{"formula": "Ge2SSbScSe4", "sg": "Cm", "xc": "DFT-LDA", "hole effective mass mh* harmonically averaged over directions [m_0]": 0.181}
{"formula": "C6H4ClNO2", "sg": "P1", "case": "at 1 GPa", "observed": "C6H4ClNO2 (P1) at ambient pressure: volume 11.08 Å³/atom (90 K, diffraction)", "xc": "HSE06+D3(BJ)", "volume per atom [Å³ per atom]": 10.4}
{"formula": "HfZr4", "sg": "Immm", "case": "+2% biaxial strain in the (010) plane", "xc": "HSE", "volume per atom [Å³ per atom]": 23.7}
{"formula": "CoNbSi2Ti", "sg": "I-4m2", "xc": "GGA-PBEsol", "remark": "without LO-TO splitting", "maximum zone-center phonon frequency (no LO-TO splitting) [1/cm]": 552}
{"formula": "Al3Ba", "sg": "Pmmm", "xc": "PBEsol+D3(BJ)", "N(E) within ~0.2 eV of EF [states/eV per atom]": 0.338}
{"formula": "MnGa2S4", "sg": "I-4", "case": "-3% biaxial strain in the (001) plane", "observed": "unstrained MnGa2S4 (I-4): band gap 3.75 eV (single crystal, along c, spectroscopic ellipsometry)", "xc": "DD-r2SCANH", "theoretical bandgap energy [eV]": 3.52}
{"formula": "AuPbAs", "sg": "P3m1", "xc": "PET-OMAD-S (machine-learned potential)", "GH [GPa]": 10.21, "Hill Young's modulus EH [GPa]": 28.76, "elastic stiffness coefficient c11 [GPa]": 85.95, "elastic stiffness coefficient c12 [GPa]": 67.53, "elastic stiffness coefficient c13 [GPa]": 39.70, "elastic stiffness coefficient c33 [GPa]": 49.23}
{"formula": "MgO3Zn2", "sg": "Cmc21", "observed": "MgO3Zn2 (alloy, P63mc): band gap 3.99 eV (film, optical transmission)", "xc": "optB88-vdW", "theoretical smallest valence-to-conduction band gap at the same k-point [eV]": 1.526}